Calculated properties

Formula  Space group  System  Method  Remark  Highest phonon wavenumber at q = 0 (without LO–TO splitting) [cm⁻¹]  experiment
PdCsO6I  P312  -  r2SCAN  without LO-TO splitting  669  -
BaCaCu2AsP  C2/m  -  PBEsol  without LO-TO splitting  303  -
Ca2NiPtGa  Imm2  -  MACE-MPA-0 (machine-learned potential)  without LO-TO splitting  192  -
CrSnS2  R-3m  -  PBEsol  not the ground state; without LO-TO splitting  337  -
BaTa2Se6  P-31m  -  HSE12s  without LO-TO splitting  237  -
rubidium aluminum silicide (RbAlSi)  P6_3/mmc  same cell size and shape as KAlSi  r2SCAN  without LO-TO splitting  448  -
TlCu3S2  C2/m  -  PET-OMat-S (machine-learned potential)  without LO-TO splitting  317  -
Ti3Ru4Cu intermetallic  R-3m  -  PBEsol  without LO-TO splitting  287  -
Ag10InSn intermetallic  C2/m  +3% (001) biaxial strain  PBEsol  without LO-TO splitting  166  -
CsCa4P2As  P4/mmm  -  PBEsol  without LO-TO splitting  281  -
barium magnesium oxide (BaMgO2)  P4/nmm  -  PET-OMat-S (machine-learned potential)  without LO-TO splitting  519  -
ordered MoSi0.5Ge0.5  Pmmm  -  PET-OMAD-S (machine-learned potential)  without LO-TO splitting  355  -
zirconium carbide (Zr3C2)  P-3m1  +1.5% (11-20) biaxial strain  PET-MAD-S 1.6 (machine-learned potential)  without LO-TO splitting  569  -
ordered Sr0.5Ca0.5O  P4/mmm  under 8 GPa pressure  rigid-ion Morse (force field)  without LO-TO splitting  550  -
Sn3Mg4GeSb8  P1  -  PBEsol  without LO-TO splitting  258  -
rubidium sodium scandium sulfide (RbNaSc2S4)  P-6m2  -  PET-OMAD-S (machine-learned potential)  without LO-TO splitting  369  -
niobium monoselenide  P6_3/mmc  same cell size and shape as NbS  LDA  without LO-TO splitting  323  -
calcium molybdenum oxide (Ca2MoO5)  C2  under 9 GPa pressure  HSE06  without LO-TO splitting  868  -
YPb2SbO6  C2/m  +1.5% shear strain between [001] and [010]  PBEsol  without LO-TO splitting  719  -
inverse Heusler CoFe2Ge  -  -  BEEF-vdW  without LO-TO splitting  255  -
lithium strontium iodide (Li2SrI4)  C2/m  -  LC-ωPBE  without LO-TO splitting  315  -
Sc2Sr2Si2PN5  P1  -  r2SCAN  without LO-TO splitting  911  -
ordered Hg0.25Mg0.75S  P-4m2  -  PBEsol  without LO-TO splitting  383  -
IrLaSiP  P4/nmm  -  PBEsol  without LO-TO splitting  529  -
Cs2SrF4  I4/mmm  -  r2SCAN  without LO-TO splitting  372  -
zinc-blende cadmium telluride  F-43m  uniaxial strain ∥ [110]: +4.5%, transverse dimensions constant  r2SCAN  without LO-TO splitting  129  unstrained CdTe (F-43m): highest zone-centre phonon = 141 cm⁻¹ (Raman scattering)
ordered Ba0.25Ca0.75Ge2  R32  same cell size and shape as BaCa3Si8  r2SCAN  without LO-TO splitting  292  -
Ta3Mo intermetallic  Immm  -  PBEsol  without LO-TO splitting  214  -
Pt5Al3 intermetallic  Cmmm  -  PBEsol  without LO-TO splitting  370  -
SrAg5 intermetallic  P6/mmm  -3% (11-20) biaxial strain  HSE06  without LO-TO splitting  190  -
antiperovskite InTi3N  -  +1% (001) biaxial strain  vdW-DF3-opt1  without LO-TO splitting  626  -
Hf3Si5  P-62m  -  HSE06  without LO-TO splitting  433  -